DFT-HSE06 run on InGa3Al4N8 [R3m, No. 160] finished: computed smallest direct gap = 2.425 eV
DFT-PBEsol run on Pb2HgSSe2 [Cmc21] finished: bulk modulus = 37 GPa
r²SCAN+D3(BJ) run on C26H16Te2 [P21/c, No. 14] finished: volume = 10.8 Å³/atom
DFT-r2SCAN run on K2GeBr6 [I4/m, No. 87] finished: bulk modulus = 14 GPa
DFT-HSE06 run on PbGe4Se5 [Immm] (remark: doubtful: it includes the strain energy of another functional's geometry) finished: energy of formation = -0.21 eV/atom
rSCAN run on TeSeO4 [Ima2, No. 46], -4.5% biaxial strain in the (100) plane finished: computed smallest direct gap = 3.206 eV
HISS run on UCu2Si2 [I4/mmm, No. 139] finished: density of states within about 0.4 eV of the Fermi level = 0.205 states/eV per atom, spin polarisation near the Fermi level = 7.17 %, largest spin moment on one atom = 2.515 μB; vs measured: ordered moment = 2 μB (for U, neutron powder diffraction)
LMBJ run on beta-tridymite SiO2 [P63/mmc, No. 194] (remark: doubtful) finished: hole mass (harmonic mean over directions) = 1.918 m_e